Calculated properties

compound & symmetry & functional & result & experiment \\
\hline
CaCu5-type lanthanum pentanickel & - & PBE+D3 & lattice constant a 4.936 Å; lattice constant c 3.942 Å & a = 5.016, c = 3.982 Å (powder, Debye-Scherrer X-ray diffraction) \\
bixbyite indium(III) oxide & - & HSE06+D3 & computed band gap 2.76 eV & optical gap 3.75 eV (cubic bixbyite) \\
O'3-NaNiO2 & C2/m & AM05 & elastic constant C33 190 GPa; elastic constant C44 62.6 GPa; elastic constant C66 76.1 GPa & - \\
NaGe$_{3}$P$_{3}$ & Pmc2$_{1}$ & revPBE+D3 & computed least direct gap 1.35 eV & - \\